Calculated properties

Nb2AlC MAX phase (space group P63/mmc) by LAK => isotropic shear modulus 118 GPa, isotropic Young's modulus 292 GPa, isotropic Poisson's ratio 0.231, elastic constant C11 320 GPa, elastic constant C12 106 GPa, elastic constant C13 117 GPa; vs experiment: shear modulus = 117 GPa, Young's modulus = 294 GPa (polycrystal), Poisson's ratio = 0.21
half-Heusler zirconium nickel stannide by r²SCAN+rVV10 => isotropic shear modulus 83.0 GPa, isotropic Young's modulus 207 GPa, isotropic Poisson's ratio 0.246, elastic constant C11 264 GPa, elastic constant C12 71.3 GPa, elastic constant C13 71.3 GPa; vs experiment: shear modulus = 85 GPa (half-Heusler, isotropic polycrystal, printed as c44, RUS), Young's modulus = 214 GPa (half-Heusler, polycrystal, PECS sintered, RUS), Poisson's ratio = 0.249 (half-Heusler, polycrystal, RUS)
szomolnokite (FeSO4·H2O) by revPBE+D3 (remark: D3 may have made this false) => isotropic shear modulus 23.4 GPa, isotropic Young's modulus 60.5 GPa, isotropic Poisson's ratio 0.294, elastic constant C11 114 GPa, elastic constant C12 55.3 GPa, elastic constant C13 29.3 GPa
fluorite-type SrCl2 (space group Fm-3m) by MS2 => isotropic shear modulus 15.2 GPa, isotropic Young's modulus 40.2 GPa, isotropic Poisson's ratio 0.325, elastic constant C11 75.0 GPa, elastic constant C12 20.0 GPa, elastic constant C13 20.0 GPa; vs experiment: shear modulus = 14.69 GPa (fluorite, 300 K, Hill average from single-crystal constants, resonance), Poisson's ratio = 0.327 (fluorite, 298 K, Hill average of single-crystal constants, Brillouin scattering elastic constants), C11 = 70.2 GPa (195 K, ultrasonic pulse echo), C12 = 16.4 GPa (195 K, ultrasonic pulse echo)
ferroelectric LiNbO3 (space group R3c) by r²SCAN+D3 => isotropic shear modulus 70.8 GPa, isotropic Young's modulus 178 GPa, isotropic Poisson's ratio 0.257, elastic constant C11 216 GPa, elastic constant C12 65.8 GPa, elastic constant C13 73.1 GPa; vs experiment: shear modulus = 68 GPa, Young's modulus = 170 GPa, Poisson's ratio = 0.25, C11 = 201.25 GPa (single crystal, constant electric field, Brillouin scattering), C12 = 54.72 GPa (single crystal, 299 K), C13 = 75 GPa (trigonal, single crystal, 293 K, ultrasonic)
AlB2-type hafnium diboride by SCAN => isotropic shear modulus 251 GPa, isotropic Young's modulus 572 GPa, isotropic Poisson's ratio 0.140, elastic constant C11 626 GPa, elastic constant C12 71.5 GPa, elastic constant C13 134 GPa; vs experiment: shear modulus = 223 GPa (ceramic), Young's modulus = 500 GPa (AlB2 type), Poisson's ratio = 0.12 (298 K)
tetragonal dimolybdenum nitride by DFT-LDA => isotropic shear modulus 117 GPa, isotropic Young's modulus 314 GPa, isotropic Poisson's ratio 0.344, elastic constant C11 628 GPa, elastic constant C12 172 GPa, elastic constant C13 250 GPa; vs experiment: Mo2N (fcc, Fm-3m): Young's modulus = 401 GPa (film, nanoindentation)
YBCO (Ba2YCu3O7) by BEEF-vdW => isotropic shear modulus 52.0 GPa, isotropic Young's modulus 133 GPa, isotropic Poisson's ratio 0.282, elastic constant C11 201 GPa, elastic constant C12 108 GPa, elastic constant C13 54.5 GPa; vs experiment: shear modulus = 38.9 GPa (207 K, bulk YBCO with microcracks), Young's modulus = 157.9 GPa (powder, 0 K, ultrasonic pulse-echo), Poisson's ratio = 0.26 (nominal oxygen content)
karrooite (MgTi2O5) (space group Cmcm) by revPBE => isotropic shear modulus 68.9 GPa, isotropic Young's modulus 180 GPa, isotropic Poisson's ratio 0.303, elastic constant C11 283 GPa, elastic constant C12 137 GPa, elastic constant C13 98.1 GPa; vs experiment: Young's modulus = 250 GPa (298 K)
InVO4 (space group Cmcm) by r2SCAN meta-GGA => isotropic shear modulus 45.0 GPa, isotropic Young's modulus 115 GPa, isotropic Poisson's ratio 0.281, elastic constant C11 215 GPa, elastic constant C12 68.5 GPa, elastic constant C13 78.7 GPa
wolframite InTaO4 (space group P2/c) by revTPSS => isotropic shear modulus 69.5 GPa, isotropic Young's modulus 184 GPa, isotropic Poisson's ratio 0.326, elastic constant C11 254 GPa, elastic constant C12 149 GPa, elastic constant C13 147 GPa
elemental barium (Ba) (space group Im-3m) by DFT-LDA => isotropic shear modulus 6.54 GPa, isotropic Young's modulus 16.1 GPa, isotropic Poisson's ratio 0.235, elastic constant C11 13.6 GPa, elastic constant C12 8.5 GPa, elastic constant C13 8.5 GPa; vs experiment: shear modulus = 4.9 GPa (bcc), Young's modulus = 12.4 GPa (bcc), Poisson's ratio = 0.28 (bcc, polycrystal, derived from measured elastic moduli), C11 = 12.6 GPa (single crystal), C12 = 8 GPa (single crystal)
inverse spinel cobalt ferrite (space group Imma) by DFT (PBE) => isotropic shear modulus 57.3 GPa, isotropic Young's modulus 155 GPa, isotropic Poisson's ratio 0.349; vs experiment: CoFe2O4 (Fd-3m): Poisson's ratio = 0.307 (polycrystal, 95% dense, ultrasonic longitudinal and transverse speeds)
rock-salt lithium iodide by revPBE => isotropic shear modulus 10.3 GPa, isotropic Young's modulus 25.6 GPa, isotropic Poisson's ratio 0.247, elastic constant C11 26.4 GPa, elastic constant C12 12.2 GPa, elastic constant C13 12.2 GPa; vs experiment: shear modulus = 10.89 GPa (NaCl structure, polycrystal, 298 K, Voigt-Reuss-Hill average of single-crystal constants, from single-crystal elastic constants), Young's modulus = 27.45 GPa (NaCl structure, polycrystal, 298 K, Voigt-Reuss-Hill average of single-crystal constants, from single-crystal elastic constants), Poisson's ratio = 0.262 (NaCl structure, polycrystal, 298 K, Voigt-Reuss-Hill average of single-crystal constants, from single-crystal elastic constants), C11 = 28.5 GPa (NaCl type, 298 K, adiabatic), C12 = 14 GPa (rock salt, single crystal)
Mn2Al3Si3O11(OH)3 (space group P2_1/m) by r²SCAN+D4 => isotropic shear modulus 85.4 GPa, isotropic Young's modulus 215 GPa, isotropic Poisson's ratio 0.258, elastic constant C11 238 GPa, elastic constant C12 96.6 GPa, elastic constant C13 87.9 GPa
rhombohedral elemental antimony by DFT (PBE) => isotropic shear modulus 23.7 GPa, isotropic Young's modulus 57.8 GPa, isotropic Poisson's ratio 0.218, elastic constant C11 89.4 GPa, elastic constant C12 22.9 GPa, elastic constant C13 19.7 GPa; vs experiment: shear modulus = 19 GPa, Young's modulus = 78 GPa (293 K), Poisson's ratio = 0.33 (rhombohedral, polycrystal, derived from measured elastic moduli), C11 = 101.3 GPa (single crystal, 295 K), C12 = 34.5 GPa (single crystal, 295 K), C13 = 26.1 GPa (trigonal, single crystal, 298 K, adiabatic)